Computed values

ZrB12 (Fm-3m), (001) surface, 7.4 Å film by optB88-vdW (remark: doubtful: it includes the strain energy of another functional's geometry) → surface energy 4.06 J/m²
Sr3Zn2Sn4, (110) film, about 9 Å thick (on the ordered crystal's own axes) by HSE06 → density of states within about 0.2 eV of the Fermi level 0.404 states/eV per atom
Pd (R-3m) by r2SCAN → volume 15.0 Å³ per atom [experiment: Pd (Fm-3m): volume 14.75 Å³/atom (diffraction)]
Co3Pt2Ni4, (100) surface slab, ≈11-Å-thick layer with the outermost Ni substituted by Fe, indices in the ordered crystal's lattice basis by PBEsol → net magnetic moment 1.17 μB per atom
monoclinic Ag3PtAlGa (Pm) by r2SCAN → density 10.52 g/cm³, mean distance to the nearest neighbour 2.629 Å, lattice constant a 6.924 Å, lattice constant b 2.977 Å, lattice constant c 9.430 Å, β of the conventional cell 90.13 °
YTiSi2O7 (C2), H substituting for O (site 2 of 4), 14.3% H by HSE06 → computed widest gap near the Fermi level 3.702 eV, computed gap between filled and empty levels 2.292 eV, net spin moment of the cell 2 μB, largest spin moment on one atom 1.376 μB
hexagonal MgCu6Zn6 (P6/mmm), (10-11) surface, 11.4 Å slab by PBEsol → work function 4.53 eV
wurtzite MgSe (P63mc), I substituting for Se, 1 in 36 by r2SCAN → substitution energy 2.73 eV